Ag3PS4 (silver tetrathiophosphate) (Pmn2_1), -3.6% strain along the [010] axis, no transverse cell relaxation
functional: r²SCAN
electron effective mass m*: 0.26 m₀

MoAu3Ni (C2/c)
functional: PET-OMat-S (machine-learned potential)
remark: without LO-TO splitting
top zone-centre optical mode: 199 1/cm

YMnB4 (Pbam)
functional: GGA-PBE
magnetic moment per atom: 0.15 μB per atom

IrGeTe4 (P2/m), cell parameters taken from IrSnTe4
functional: DFT-LDA
theoretical band gap: 0.00 eV

Zr3Ru2Pt (P4/mmm), +3% biaxial strain in the (001) plane
functional: PET-OMat-S (machine-learned potential)
elastic strain energy: 15.34 meV atom⁻¹
average in-plane stress (σ_xx + σ_yy)/2 (tensile > 0): 4.319 GPa

ordered Mo0.75W0.25Se2 (Pm)
functional: mBEEF
theoretical band gap: 1.23 eV

Mg3Cd2ZnTe6 (P-4m2)
functional: GLLB-SC
harmonic average of the effective mass of holes over crystal directions: 0.355 m₀

Rb2NiF4 (I4/mmm), spins up-up-down
functional: AM05
largest local magnetic moment (spin contribution): 1.653 μB
ΔE with respect to the FM-start solution: 0.089 meV per Ni atom

MgBeSnPbAs4 (C2), ordered variant in C2
functional: TM
theoretical band gap: 0.20 eV

In3Al2N4As (Imm2)
functional: SCAN
density of electronic states g(E) within roughly 0.2 eV on either side of the Fermi level: 0.080 states/eV per atom

Co2Ga2Ge (P-3m1), biaxially strained by -2% in the (0001) plane
functional: GGA-PBEsol
cell volume per atom: 13.0 Å^3/atom

CaCrCl6 (R-3)
functional: r²SCAN
magnetic moment per atom: 0.25 μB per atom

Nb3Sb (Pm-3n)
functional: PET-MAD-S 1.6 (machine-learned potential)
cell volume per atom: 18.5 Å^3/atom
experimental value: volume = 18.19 Å³/atom (diffraction)

NiAs-type IrSn (P63/mmc), +1.5% biaxial strain in the (11-20) plane, other dimensions held
functional: AM05
density of electronic states g(E) within roughly 0.2 eV on either side of the Fermi level: 0.408 states/eV per atom
average v_F: 7.501 10⁵ m/s

HfTaC2 (R-3m), biaxially strained by -3% in the (10-10) plane
functional: r²SCAN
density of electronic states g(E) within roughly 0.2 eV on either side of the Fermi level: 0.249 states/eV per atom
average v_F: 7.967 10⁵ m/s
average in-plane stress (σ_xx + σ_yy)/2 (tensile > 0): -21.88 GPa

Ag2InBi3 (Amm2)
functional: HSE
remark: doubtful: it includes the strain energy of another functional's geometry
ΔE_f: 0.11 eV/atom

MoGa2 (P6222), -1.5% biaxial strain in the (0001) plane
functional: GGA-PBEsol
cell volume per atom: 17.0 Å^3/atom

Sc3Cu4 (I4/mmm)
functional: MACE-MPA-0 (machine-learned potential)
B_0: 79 GPa

rhombohedral selenium (R-3), under 1.5 GPa
functional: HSE06+D3
c: 4.394 Å
crystallographic density D_x: 5.063 g/cm3
volumetric strain: -12.60 %
experimental value: Se (rhombohedral Se6 (cyclohexaselenium), R-3) at ambient pressure: density = 4.71 g/cm³ (293 K, X-ray density, X-ray diffraction); Se (rhombohedral, R-3) at ambient pressure: a = 11.36, c = 4.43 Å

Ag3CuIn2 (Amm2)
functional: r²SCAN
theoretical band gap: 0.00 eV

HfZrPdS6 (P1), biaxially strained by -1% in the (010) plane
functional: WC
remark: doubtful
electron effective mass m*: 0.54 m₀

InGa2Sc3N6 (Amm2), biaxially strained by +1% in the (001) plane
functional: HSE
theoretical E_g (direct): 1.369 eV

Ba2Zn7Cd (P-4m2), -2% uniaxial strain along [110]
functional: SevenNet-0 (machine-learned potential)
cell volume per atom: 23.4 Å^3/atom

Ga4P2AsSb (P3m1)
functional: LAK
remark: doubtful: the gap is so narrow that the bands may be inverted
harmonic average of the effective mass of holes over crystal directions: 0.205 m₀

BaSiN2 (I-42d)
functional: SCAN+rVV10
ΔE_f: -1.37 eV/atom

C4H7I2NTe2 (Cc)
functional: GGA-PBEsol
theoretical band gap: 1.62 eV

FeTeSe (P2/m)
functional: GGA-PBEsol
density of electronic states g(E) within roughly 0.2 eV on either side of the Fermi level: 0.239 states/eV per atom

Fe4Pt4Ni (I4/mmm)
functional: EAM (force field)
remark: without LO-TO splitting
top zone-centre optical mode: 271 1/cm

RhCo3Ni2 (Amm2), -1.2% biaxial strain in the (001) plane
functional: GGA-PBEsol
maximum distance from Ni to its first-shell neighbors: 2.618 Å
ε_⊥ (normal to the (001) plane): 1.046 %

Pd2CuIn (Fm-3m)
functional: r²SCAN
ΔE_f: -0.42 eV/atom

ZrAgSi2 (P4/nmm)
functional: OFR2
ΔE_f: -0.36 eV/atom

Na3BrI2 (Cm), Cm atomic arrangement with 50% mixed pairs
functional: r²SCAN
remark: doubtful: it includes the strain energy of another functional's geometry
energy difference ΔE with respect to the Imm2 ordered configuration: 1.509 meV atom⁻¹